Simulation summary

| crystal | symmetry | system | theory | remark | result | observed |
|---|---|---|---|---|---|---|
| In2AlAs2Sb | Imm2 | Pb substitutional on In (next to 4 As), 1 of 10 replaced | PBEsol | - | lattice parameter along the a axis 4.301 Å; length of lattice vector b 4.348 Å; average of the 4 shortest interatomic distances from the doping site 2.763 Å; per-atom volume change ΔV/V0 1.605 % | - |
| Cs2PbO3 | Cmcm | - | PBEsol | - | lattice parameter along the a axis 11.24 Å; length of lattice vector b 7.731 Å; lattice parameter c 6.063 Å; density ρ 6.567 g cm⁻³; mean NN distance 2.375 Å; mean nearest-neighbour (NN) distance of cesium for a coordination number of 5 3.057 Å | - |
| OICl | R-3 | - | PBEsol | - | lattice parameter along the a axis 15.58 Å; lattice parameter c 6.529 Å | - |
| Ti3PtSi4 | Pm | Sc substitutional on Ti (site 3 of 3), 1 of 12 replaced | PBEsol | - | lattice parameter along the a axis 4.946 Å; length of lattice vector b 3.720 Å; lattice parameter c 6.361 Å; average of the 7 shortest interatomic distances from the doping site 2.652 Å; per-atom volume change ΔV/V0 1.027 % | - |
| Ta2NbN3 | Cm | C substitutional on N (next to 1 Nb and 5 Ta), with 5.56% carbon | PBEsol | - | lattice parameter along the a axis 7.654 Å; length of lattice vector b 2.933 Å; lattice parameter c 5.830 Å; average of the 6 shortest interatomic distances from the doping site 2.216 Å; per-atom volume change ΔV/V0 0.242 % | - |
| Sr2TiMnO6 | Fm-3m | F substituting for O, 1 in 24 | LDA | not the ground state | lattice parameter along the a axis 7.601 Å; average of the 2 shortest interatomic distances from the doping site 2.004 Å; per-atom volume change ΔV/V0 0.368 % | - |
| BiCuSeO | P4/nmm | - | r2SCAN | - | lattice parameter along the a axis 3.921 Å; lattice parameter c 9.028 Å | a = 3.927, c = 8.928 Å (tetragonal ZrCuSiAs type, ceramic, 300 K, powder XRD) |
| delta-AuSn | P63/mmc | - | PBEsol | - | lattice parameter along the a axis 4.336 Å; lattice parameter c 5.538 Å | a = 4.32, c = 5.53 Å (NiAs type) |